Computed values

1. NiAu3InBi in P3m1, trigonal: WC N(E) within ~0.2 eV of EF 0.376 states/eV per atom
2. Sr2OsRhO6 in R-3, rhombohedral: CHGNet 0.3.0 (machine-learned potential) lowest ω_opt(Γ) (< 0 if imaginary) 60.14 1/cm
3. KMoOsO6 in P312, trigonal: PET-OMat-S (machine-learned potential) lowest ω_opt(Γ) (< 0 if imaginary) 73.08 1/cm
4. BaPb2Te2Se in Immm, orthorhombic: r2SCAN computed bandgap energy 1.54 eV
5. elemental silicon-III: r2SCAN volume per atom 18.3 Å^3/atom; vs experimental value: volume 18.26 Å³/atom (diffraction)
6. LiZrRhPb in F-43m: optB88-vdW (remark: without LO-TO splitting) ω_max(Γ) 350 1/cm
7. C18H16Cl2N4O2Te2 in P-1: rVV10 bulk modulus B 13 GPa
8. V2Co3Pt in C2, monoclinic: r2SCAN (remark: doubtful) volume per atom 12.4 Å^3/atom
9. manganese aluminium boride MAB phase, +2.4% biaxial strain in the (001) plane: PET-OMat-S (machine-learned potential) E_strain 14.02 meV/atom, average in-plane stress (σxx + σyy)/2 (tensile > 0) 9.798 GPa
10. calcium metatantalate in C2/m, monoclinic: r2SCAN volume per atom 13.8 Å^3/atom; vs experimental value: CaTa2O6 (Pnma): volume 12.41 Å³/atom (diffraction)
11. Ba2SrUO6 in Fm-3m: r2SCAN volume per atom 17.7 Å^3/atom
12. Y5Ti3N8 in R-3m, +1.6% uniaxial strain along [1-100], other dimensions held: PET-OMat-S (machine-learned potential) E_strain 3.288 meV/atom, longitudinal stress in uniaxial tension (+) or compression (−) 5.215 GPa
13. Fe3Al4 in C2/m, monoclinic: r2SCAN net magnetization 0.00 μB per atom
14. BaHgZn2 in R3m, rhombohedral: LDA computed bandgap energy 0.00 eV
15. BaAg2GeSi in I4mm, tetragonal: rSCAN N(E) within ~0.2 eV of EF 0.355 states/eV per atom
16. PbBF5 in Pmn21, orthorhombic, on the lattice of BaBF5: PBEsol computed smallest valence-to-conduction band gap at the same k-point 5.447 eV
17. C11H17NO3 in P1, triclinic: rVV10 (remark: doubtful) effective mass of electrons 4.88 m₀
18. Y2SbO2 in I4/mmm, tetragonal: r2SCAN N(E) within ~0.2 eV of EF 0.128 states/eV per atom
19. HfIrSi in P-62m, hexagonal: MACE-MPA-0 (machine-learned potential) bulk modulus B 230 GPa
20. HfMoSeTe3 in P-6m2, hexagonal: LDA (remark: doubtful: it includes the strain energy of another functional's geometry) enthalpy of formation -0.57 eV/atom
21. SrNiCuSi in P63mc, hexagonal, +1.6% uniaxial strain along [11-20]: HSE06 N(E) within ~0.2 eV of EF 0.335 states/eV per atom
22. TiRh2Al in P4/mmm, tetragonal: BLYP (remark: doubtful: it includes the strain energy of another functional's geometry) enthalpy of formation -0.92 eV/atom
23. BaBiLiSSe2 in Cmcm: LDA (remark: doubtful: it includes the strain energy of another functional's geometry) enthalpy of formation -1.26 eV/atom
24. Mo3CAs in Cmcm, orthorhombic, +1.5% biaxial strain in the (001) plane, other dimensions held: r2SCAN N(E) within ~0.2 eV of EF 0.751 states/eV per atom, E_strain 8.529 meV/atom, average in-plane stress (σxx + σyy)/2 (tensile > 0) 6.346 GPa